| Compound | Space group | Case | Theory | Remark | Result | experiment |
|---|---|---|---|---|---|---|
| Cd2ZnS3 | I-4m2 | - | DFT-PBEsol | - | average electron effective mass 0.13 m0 | - |
| Si2Bi2O | I4/mmm, tetragonal | - | DFT-PBE | - | DOS near EF (about ±0.2 eV) 0.360 states/eV per atom | - |
| diamond (carbon) | - | biaxially strained by +0.5% in the (001) plane | GW (G0W0@PBE) | - | calculated direct band gap 7.245 eV | unstrained C (diamond, Fd-3m): smallest direct gap 7.3 eV |
| CdCu3Sn2O8 | Imm2 | - | MACE-MPA-0 (machine-learned potential) | - | V/N 12.7 A^3/atom | - |
| ScBN2 | Cm | - | rev-vdW-DF2 | - | V/N 12.9 A^3/atom | - |
| W2MoReS8 | P-6m2, hexagonal | applied [1-100]–[11-20] shear of +1.5% | rev-vdW-DF2 | - | DOS near EF (about ±0.4 eV) 0.301 states/eV per atom; ΔE vs. the undeformed cell 0.919 meV atom⁻¹; shear stress 1.091 GPa | - |
| VZn3 | Pm-3m, cubic | biaxially strained by -1.5% in the (001) plane | DFT-PBE | without LO-TO splitting | highest-frequency Γ mode without LO–TO splitting 270 cm⁻¹ | - |
| CuCd3 | Pm-3m, cubic | - | PET-OMat-S (machine-learned potential) | - | shear modulus (VRH average) 17.55 GPa; Young's modulus (Voigt–Reuss–Hill average) 48.47 GPa; elastic modulus C11 81.61 GPa; elastic modulus C12 60.80 GPa; elastic modulus C44 24.91 GPa; ν (Hill average) 0.381 | - |
| SnMoSe4 | P-6m2, hexagonal | biaxially strained by -2% in the (0001) plane | DFT (LDA) | - | DOS near EF (about ±0.2 eV) 0.374 states/eV per atom | - |
| ZnCdGeO3 | P4mm, tetragonal | - | DFT (LDA) | doubtful: it includes the strain energy of another functional's geometry | formation enthalpy -0.97 eV per atom | - |
| Sr2HfSnO6 | P4/m, tetragonal | +0.8% [100] uniaxial strain | SevenNet-0 (machine-learned potential) | - | ΔE vs. the undeformed cell 0.507 meV atom⁻¹; applied uniaxial stress (σ > 0 for tension) 1.466 GPa | - |
| molybdenum(IV) selenide | - | atomically thin sheet, uniaxial strain of +0.5% in the sheet plane, transverse to the shortest primitive vector | GFN1-xTB (tight binding) | - | lowest q = 0 optical phonon frequency ν_opt (minus sign if imaginary) 139.5 cm⁻¹ | - |
| Cd2As3I | C2/c, monoclinic | biaxially strained by +4.5% in the (001) plane | DFT-HSE06 | - | calculated energy band gap 1.15 eV | - |
| ordered In0.8Ga0.2Bi | I-4m2, tetragonal | - | PET-OMAD-S (machine-learned potential) | - | V/N 36.6 A^3/atom | - |
| TiSiC2 | P63mc, hexagonal | - | DFT-PBE | - | B0 178 GPa | - |
| MgZnO2 | R-3m | -1.5% biaxial strain in the (0001) plane | DFT-r2SCAN | - | average high-frequency dielectric constant 3.683 | - |
| HfMoN2 | P3m1, trigonal | - | PET-OMat-S (machine-learned potential) | - | V/N 11.1 A^3/atom | - |
| ordered Sn0.5Ge0.5S | Cm, monoclinic | - | revPBE | - | V/N 24.4 A^3/atom | - |
| CaPd2Ge2 | I4/mmm, tetragonal | - | DFT-r2SCAN | - | DOS near EF (about ±0.2 eV) 0.516 states/eV per atom | - |
| wurtzite InAs | P63mc | - | DFT-PBE | - | V/N 29.6 A^3/atom | InAs (F-43m): volume 27.79 Å³/atom (diffraction) |
| PbMg2I6 | R3m, rhombohedral | -0.8% [0001] uniaxial strain | PBE+D3(BJ) | - | V/N 35.8 A^3/atom | - |
| MgPdTe4 | P21/c, monoclinic | biaxially strained by +0.5% in the (010) plane | DFT-PBEsol | - | DOS near EF (about ±0.4 eV) 0.461 states/eV per atom; ΔE vs. the undeformed cell 0.307 meV atom⁻¹; average in-plane stress (tensile positive) 0.371 GPa | - |
| Sc6GaN7 | Immm | on the lattice of Sc6InN7 | DFT-PBE | - | average nearest-neighbor distance ⟨dNN⟩ 2.259 Å; average distance from the Ga site to its 6 nearest neighbors 2.249 Å | - |
| LiCuPO4 | R-3, rhombohedral | - | DFT-PBE | not the ground state; doubtful | DOS near EF (about ±0.4 eV) 0.418 states/eV per atom | - |
| CsCaIBr2 | P4/mmm, tetragonal | - | DFT-PBE | - | elastic modulus C33 33.83 GPa; elastic modulus C44 6.08 GPa; ν (Hill average) 0.273; polycrystalline P-wave velocity 2.883 km s⁻¹; transverse wave speed cT in a polycrystalline solid 1.611 km s⁻¹; Debye characteristic temperature from elastic data 153.9 K | - |
| TaMo3N4 | P2/m, monoclinic | +0.75% [001] uniaxial strain | revTPSS | - | DOS near EF (about ±0.2 eV) 0.487 states/eV per atom | - |
| Ti2NbCu3 | P3m1, trigonal | P = 15 GPa | DFT-r2SCAN | - | V/N 13.4 A^3/atom | - |
| Cd3Hg3S5Se | P3m1 | - | DFT-PBEsol | - | V/N 25.7 A^3/atom | - |
| YScGaN3 | Imm2, orthorhombic | - | DFT-PBE | - | calculated direct band gap 1.601 eV | - |
| Fe2PtNi | R-3m, rhombohedral | - | EAM (force field) | - | B0 159 GPa | - |
| cubic lanthanum aluminum oxide | Pm-3m, cubic | +1% [110] uniaxial strain | PET-OMAD-S (machine-learned potential) | - | ΔE vs. the undeformed cell 1.203 meV atom⁻¹; applied uniaxial stress (σ > 0 for tension) 3.479 GPa | - |
| ordered In0.25Ga0.75Se | P3m1, trigonal | - | SevenNet-l3i5+D3(BJ) (machine-learned potential) | - | B0 31 GPa | - |